Calculated properties

## CaPd2As2 (#139), -4.5% biaxial strain in the (001) plane
DFT (LDA) results
remark: without LO-TO splitting
top zone-centre optical mode: 258 cm⁻¹

## cubic molybdic anhydride
DFT-r2SCAN results
theoretical min. direct gap: 1.281 eV
experiment: MoO3 (orthorhombic alpha-MoO3, Pnma): smallest direct gap = 3.2 eV (nanostructure, diffuse reflectance spectroscopy)

## PbSi2CGe2 (P3m1)
LAK results
theoretical bandgap energy: 0.0 eV

## Si2CGe (#156)
PBE+D3(BJ) results
electronic density of states near the Fermi level (within about 0.2 eV): 0.257 states/eV per atom
average vF: 5.434 10⁵ m/s

## TiSi3O8 (#12), +2.25% biaxial strain in the (010) plane
SevenNet-0+D3(BJ) (machine-learned potential) results
strain energy per atom: 11.79 meV atom⁻¹
mean in-plane stress (negative in compression): 9.322 GPa

## GaS (gallium monosulfide) (#160), +3.6% uniaxial strain along [0001], other dimensions held
PBE0@PBE results
theoretical min. direct gap: 3.394 eV
experiment: unstrained GaS (P63/mmc): smallest direct gap = 2.8 eV (298 K, approximate one-photon absorption edge)

## body-centered tetragonal zinc monoxide
rev-vdW-DF2 results
second-order elastic constant C33: 223.2 GPa
second-order elastic constant C44: 31.00 GPa
Poisson's ratio (Hill): 0.381
longitudinal sound velocity vl (polycrystalline): 5.620 km/s
shear sound speed (polycrystalline): 2.462 km/s
Debye characteristic temperature from elastic data: 354.8 K
experiment: ZnO (P63mc): Debye temperature = 416 K; ZnO (ZnO structure, P63mc): transverse speed of sound = 2.8 km/s (polycrystal); ZnO (hexagonal, P63mc): Poisson's ratio = 0.358 (polycrystal, 293 K); ZnO (hexagonal, point group 6mm, P63mc): longitudinal speed of sound = 6400 m/s (single crystal, extensional mode)

## ScZn2Se3F (#187), at 4 GPa
rSCAN results
theoretical bandgap energy: 1.4 eV

## BiLaO3 (#161), at 5 GPa
DFT-PBEsol results
lattice parameter along the a axis: 6.208 angstrom
c lattice constant: 13.95 angstrom
mass per unit volume: 8.474 g/cm^3
avg. NN distance rNN: 2.260 angstrom
average nearest-neighbor distance at the 6-coordinate La site: 2.406 angstrom

## GaAl (C2/m), +1% biaxial strain in the (001) plane
DFT (LDA) results
remark: doubtful: the k-mesh, or the interpolation on it, may be too coarse
electronic density of states near the Fermi level (within about 0.2 eV): 0.376 states/eV per atom

## ordered Sb2Se0.5Te2.5 (#8)
r²SCAN+rVV10 results
theoretical min. direct gap: 0.421 eV

## ZrCd (#129)
DFT-PBE results
electronic density of states near the Fermi level (within about 0.2 eV): 0.730 states/eV per atom
average vF: 4.012 10⁵ m/s
Drude plasma energy ħω_p averaged over directions: 4.652 eV
ab-plane unscreened plasma frequency: 4.801 eV
unscreened plasma frequency along c: 4.338 eV
directionally averaged resistivity–mean free path product: 12.83 10⁻¹⁶ Ω m²

## ordered W0.25Mo0.75Se3, nanosheet
revPBE results
electronic density of states near the Fermi level (within about 0.2 eV): 0.416 states/eV per atom

## ordered Zr0.5Ti0.5O2 (#7)
DFT-PBEsol results
remark: doubtful
me*: 1.79 m_e

## W4CoP (P4/mcc)
DFT-PBE results
formation energy: -0.1 eV per atom

## Hf4Zr4C3N5 (Cm), +1.8% shear strain between [100] and [010]
PET-MAD-S 1.6 (machine-learned potential) results
strain energy per atom: 2.301 meV atom⁻¹
tangential stress: 3.377 GPa

## Ga2Al5 (#12)
PET-OMAD-S (machine-learned potential) results
remark: without LO-TO splitting
top zone-centre optical mode: 301 cm⁻¹

## PbZn2PSb (#99)
revTPSS results
electronic density of states near the Fermi level (within about 0.2 eV): 0.366 states/eV per atom

## ScVSi2 (Pmn21), +1% biaxial strain in the (001) plane
DFT-PBE results
lattice parameter along the a axis: 3.657 angstrom
lattice parameter b: 6.822 angstrom
c lattice constant: 5.024 angstrom
mass per unit volume: 4.029 g/cm^3
avg. NN distance rNN: 2.499 angstrom
distance from silicon to the closest atom in its first coordination shell: 2.412 angstrom

## Ru2RhCo (#10), +2.25% shear strain between [100] and [010]
DFT (LDA) results
electronic density of states near the Fermi level (within about 0.2 eV): 1.128 states/eV per atom
average vF: 4.610 10⁵ m/s
strain energy per atom: 4.191 meV atom⁻¹
tangential stress: 4.810 GPa

## NbSiC2 (#156)
DFT-PBEsol results
volume: 12 A^3/atom

## IrFe3 (Cmmm), at 4 GPa
vdW-DF-cx results
magnetization M: 2.1 μB per atom

## RuPb2TaO6 (Fm-3m), -3% biaxial strain in the (111) plane
DFT-PBE results
magnetization M: 0.1 μB per atom

## Sc2GaN3 (#164), -2.4% uniaxial strain along [11-20]
DFT-PBEsol results
strain energy per atom: 6.816 meV atom⁻¹
tension-positive uniaxial stress: -8.684 GPa